DFT results

crystal; symmetry; case; theory; remark; volume per atom [Å³ per atom]; measured
K2Cu; P6/mmm; -; rMS-RPBEl; -; 41; -
RbCs3OI2; Immm; biaxial ε∥ = +1%, (001) plane; PBEsol; -; 44; -
Ti2LaBaO5; P4/mmm; -; vdW-DF3-opt2; -; 13; -
La4PSbAs2; Cmmm; biaxial ε∥ = -0.75%, (001) plane; CHGNet 0.3.0 (machine-learned potential); -; 30; -
rock-salt ScSb; -; -; SevenNet-0 (machine-learned potential); -; 26; volume 24.87 Å³/atom (diffraction)
W5Ta2Nb; Pm; -; PBEsol; -; 16; -
ZnCo; Pmmn; -; HISS; doubtful: it relaxed to a cell whose proportions differ from the given one's by over 8%; 13; -
PtSbS; P2_13; under an applied pressure of 6 GPa; HSE06; -; 19; -
PtTe2; Pa-3; -; PET-MAD-S 1.6 (machine-learned potential); -; 25; PtTe2 (P-3m1): volume 24.43 Å³/atom (diffraction)
Ga8P4As3Sb; P3m1; under uniaxial strain of +2% in the [11-20] direction; PET-OMAD-S (machine-learned potential); -; 22; -
PtMo2Se2Te4; P-6m2; -; rev-vdW-DF2; -; 25; -
Al4Se3S2; C2/m; -; PET-OMat-S (machine-learned potential); -; 20; -
Ti7Ag; Fm-3m; -; MACE-MPA-0 (machine-learned potential); -; 17; -
NiYGe2; Cmcm; -; PBEsol; -; 17; -
rock-salt PbS; -; -; LDA; -; 25; volume 25.91 Å³/atom (150 K, diffraction)
Zn5FeZr; P4/mmm; -; PET-OMat-S (machine-learned potential); -; 16; -
A15 IrTi3; -; under uniaxial strain of +0.75% in the [110] direction; r2SCAN; -; 16; unstrained IrTi3 (Pm-3n): volume 15.71 Å³/atom (diffraction)
NiMg2Sr; Cmcm; -; PBEsol; -; 23; -
Al4Cu2Ag; R-3m; under an applied pressure of 4 GPa; r2SCAN; -; 14; -
N3Cl; Cmc2_1; under an applied pressure of 4 GPa; rev-vdW-DF2; -; 14; -
ZnS; P63mc; +2.25% uniaxial strain along [1-100]; Stillinger-Weber (force field); -; 20; unstrained ZnS (16-layer polytype, P63mc): volume 19.78 Å³/atom (diffraction)
SrPdBr6; R-3; +1% uniaxial strain along [1-100]; LDA; -; 28; -
Sr2Au3Ag4; Fmmm; -; r2SCAN; -; 22; -
TaHf2S2Se4; P3m1; -; r²SCAN+rVV10; -; 23; -